Simulation summary

- Heusler TiCo$_{2}$Al, uniaxial strain ∥ [001]: +3%: WC calculated energy gap 0.00 eV
- TiV$_{3}$SSe$_{7}$ (Pm, no. 6): r²SCAN+D3(BJ) average of the 6 shortest interatomic distances from the V site 2.484 Å
- Ir2Ni4Al2C (P4/mmm): MACE-MPA-0 (machine-learned potential) heat of formation -0.37 eV per atom
- K2HgCl4 (C2/m): DFT-PBEsol average volume per atom 28.5 Å3/atom; vs measured: K2HgCl4 (Pnma): volume 30.60 Å³/atom (diffraction)
- Mo$_{2}$VCr$_{2}$N$_{5}$ (R3m, no. 160): MACE-MPA-0 (machine-learned potential) (remark: doubtful: it relaxed to a cell whose proportions differ from the given one's by over 8%) average volume per atom 9.4 Å3/atom
- Y$_{7}$Ni$_{2}$TeSe (Imm2, no. 44), uniaxial strain ∥ [001]: -0.5%: DFT-r2SCAN (remark: doubtful: the average over energy may be far from the value at the Fermi level itself, and can even change the other way) density of states within about 0.4 eV of the Fermi energy 0.835 states/eV per atom
- RbKSrCr$_{2}$O$_{8}$ (R3m, no. 160), biaxial ε$_{∥}$ = +4.5%, (0001) plane: DFT-HSE06 calculated E$_{g}$^dir 4.571 eV, strain energy 13.03 meV per atom, avg. in-plane stress (+ = tension) 2.749 GPa
- NiAs-type VS: DFT-PBEsol density of states within about 0.2 eV of the Fermi energy 0.717 states/eV per atom, mean Fermi velocity ⟨v$_{F}$⟩ 3.768 10⁵ m/s
- Au$_{4}$In (I4/m, no. 87): HISS+SOC average volume per atom 17.9 Å3/atom
- Ag$_{3}$Cu$_{3}$Al (R3m, no. 160): DFT-PBEsol average volume per atom 14.3 Å3/atom
- BiO$_{2}$ (C2/c, no. 15): DFT-PBEsol calculated E$_{g}$^dir 1.248 eV; vs measured: optical gap 2.0 eV (at an unstated temperature)
- Ba$_{2}$CaNbS$_{6}$ (C2/m, no. 12), under 1 GPa pressure: DFT-PBEsol density of states within about 0.2 eV of the Fermi energy 0.496 states/eV per atom
- Ta$_{5}$Ru (Cmmm, no. 65), strained +1.5% in shear between [010] and [100]: HISS+SOC calculated energy gap 0.00 eV
- C$_{18}$H$_{10}$Cl$_{2}$O$_{2}$Se$_{2}$ (P$\bar{1}$, no. 2), under 4 GPa pressure: SCAN+rVV10 calculated energy gap 1.09 eV
- PdCo$_{6}$Sn$_{4}$ (P3m1, no. 156): DFT-PBEsol density of states within about 0.4 eV of the Fermi energy 1.099 states/eV per atom, spin polarisation near the Fermi level -51.66 %, maximum local spin moment 1.483 Bohr magnetons
- MgCd5Se2Te4 (P3m1): DFT-PBEsol average volume per atom 31.7 Å3/atom
- NaLiRaSnS$_{4}$ (I$\bar{4}$, no. 82): M06-2X calculated energy gap 5.89 eV
- CaSnC$_{2}$O$_{6}$ (R$\bar{3}$, no. 148): DFT-PBEsol threshold energy for strong absorption (10 per micrometer) 3.549 eV, reflectance at 589 nm 12.38 %, refractive index at 589 nm 2.086, imaginary refractive index (589 nm) 0.000, refractive index at 193 nm 2.202, imaginary refractive index (193 nm) 0.996
- WCo$_{3}$Si$_{5}$ (I$\bar{4}$m2, no. 119), (001)-plane biaxial strain: +1.6%, cell clamped out of plane: DFT-HSE06 density of states within about 0.2 eV of the Fermi energy 0.197 states/eV per atom, strain energy 9.943 meV per atom, avg. in-plane stress (+ = tension) 7.259 GPa
- Zr$_{3}$Ni$_{4}$Ge$_{2}$Si$_{2}$ (Immm, no. 71), biaxial ε$_{∥}$ = +2%, (010) plane: HISS density of states within about 0.4 eV of the Fermi energy 0.259 states/eV per atom, strain energy 12.54 meV per atom, avg. in-plane stress (+ = tension) 6.638 GPa
- CaIrIn$_{2}$ (Cmcm, no. 63), cell parameters taken from SrIrIn$_{2}$: rSCAN density of states within about 0.2 eV of the Fermi energy 0.537 states/eV per atom
- Hf2PtSe3Te3 (Cm), -0.8% uniaxial strain along [100]: r²SCAN+D3(BJ) strain energy 0.179 meV per atom, σ$_{uniaxial}$ (tensile > 0) -0.243 GPa
- Pb$_{4}$Ge$_{7}$C$_{5}$ (Pm, no. 6), under 10 GPa pressure: DFT-r2SCAN unit-cell edge length a 5.308 Å, lattice parameter b 3.109 Å, c-axis lattice parameter 16.71 Å, ρ$_{calc}$ 8.416 g/cc, average nearest-neighbor distance ⟨d$_{NN}$⟩ 2.038 Å, shortest center-to-vertex distance in the C coordination polyhedron 1.422 Å
- 1T-VSe$_{2}$, under 0.5 GPa pressure: rVV10 density of states within about 0.2 eV of the Fermi energy 0.543 states/eV per atom, mean Fermi velocity ⟨v$_{F}$⟩ 2.865 10⁵ m/s, spin polarisation near the Fermi level 5.71 %, Hill shear modulus 25.04 GPa, VRH Young's modulus 62.53 GPa, C$_{11}$ 105.3 GPa